compound, symmetry, case, theory, remark, result, observed
HfSiC2, -, "film with its surfaces parallel to the (11-20) planes, approximately 10 Å thick, indexed in the unit cell of the ordered structure", DFT-HSE06, -, calculated smallest direct gap 1.680 eV, -
orthorhombic Pb3SiGe2Sn2, Fmm2, -, DFT-PBEsol, -, density 6.799 g/cm³; mean distance to the nearest neighbour 2.676 Å; lattice constant a 8.913 Å; lattice constant b 8.961 Å; lattice constant c 12.63 Å; mean distance from Si to its 4 nearest neighbours 2.639 Å, -
orthorhombic Ta2NbN3, Imm2, -, DFT-PBEsol, -, energy of formation -1.37 eV/atom, -
triclinic TiVMo2S8, P-1, -, vdW-DF, -, volume 20.0 Å³/atom, -
C11b WSi2, -, "Re_W, on 1 of 9 sublattice sites", DFT-PBEsol, -, substitution energy 0.24 eV, -
Ge5Sn, I-4m2, "(100) surface, 8.2 Å film, hydrogen-capped", DFT-PBEsol, -, electron affinity 3.75 eV, -
alpha-GeSe, Pnma, -, PBE0@PBE, -, calculated band gap 1.71 eV, "band gap = 1.13 eV (single crystal, room-temperature absorption)"
GaAlN2, P3m1, -, r2SCAN+rVV10, -, volume 10.8 Å³/atom, -
orthorhombic SnHfS3, Pnma, -, PET-MAD-S 1.6 (machine-learned potential), -, energy of formation -1.32 eV/atom, -
hexagonal VNbC2, P-6m2, -, PET-OMat-S (machine-learned potential), without LO-TO splitting, top optical phonon 672 cm-1, -
hexagonal YC6, P63/mmc, "neutral V_C, calculated in a cell of 42 atoms", DFT-PBEsol, -, mean outward shift of the defect site's first shell of neighbours 0.055 Å; largest shift of a host atom 1.017 Å, -
matlockite-type BiOCl, -, "freestanding sheet, 1-layer slab", PBE+D3(BJ), -, mean distance to the nearest neighbour 2.572 Å; height between the outermost atoms 5.378 Å; lattice constant a 3.865 Å, -
monoclinic PdSeO3, P21/m, -, optB88-vdW, -, calculated band gap 1.01 eV, "PdSeO3 (P21/m): optical gap = 2.71 eV (nanostructure, 2 layers, UV-vis absorption)"
trigonal In2Ga6Se5S3, P3m1, "neutral V_Se (site 5 of 5), 48-site supercell, all Δμ = 0 relative to the elemental phases", PBEsol+D3, doubtful: it includes the strain energy of another functional's geometry, defect formation energy 3.00 eV, -
orthorhombic HfSnS4, Imma, -, PET-OMAD-S (machine-learned potential), -, shear modulus (Hill average) 29.09 GPa; Young's modulus (Hill average) 71.35 GPa; Poisson's ratio (Hill average) 0.226; longitudinal speed of sound in a polycrystal 3.978 km/s; transverse speed of sound in a polycrystal 2.366 km/s; elastic Debye temperature 275.6 K, -
AlGa7As4Sb4, P3m1, -, PET-MAD-S 1.6 (machine-learned potential), -, volume 25.9 Å³/atom, -